[r²SCAN] MgBaAsF (P4/nmm): calculated smallest direct gap = 1.952 eV
[HSE06] Ti2PbSiO6 (Fm-3m), at 8 GPa: calculated smallest direct gap = 2.599 eV
[HSE06] GaCd2LiS4 (I-4): calculated smallest direct gap = 3.032 eV, hole effective mass (harmonic mean over directions) = 0.530 m₀
[r²SCAN] GaCdSbTe (R3m): calculated smallest direct gap = 0.240 eV
[r²SCAN] Cd3HgZn4Se8 (R3m), at 3 GPa: calculated smallest direct gap = 0.701 eV
[WC] Rb4Te3Se (Pm): calculated smallest direct gap = 0.880 eV
[LDA] Sc6SnTe10 (R-3m), +3% biaxial strain in the (0001) plane, other dimensions held: calculated smallest direct gap = 0.686 eV
[evGW0@r²SCAN] SnZnNa2Cl6 (R3): calculated smallest direct gap = 5.286 eV
[HSE06] GaAlN2 (P3m1), -1.2% uniaxial strain along [11-20]: calculated smallest direct gap = 3.774 eV, hole effective mass (harmonic mean over directions) = 0.663 m₀
[rev-vdW-DF2] Hf3S5Se (Cm), +1.5% shear strain between [010] and [100]: calculated smallest direct gap = 0.938 eV; vs measured: unstrained Hf3S5Se (alloy, P-3m1): band gap 1.73 eV (300 K, optical absorption edge)
[DD-RSH-CAM] Ti2Sn2CaSr2BaO12 (R3m): calculated smallest direct gap = 5.371 eV
[HSE06+D3] C5N4 (R3c): calculated smallest direct gap = 7.680 eV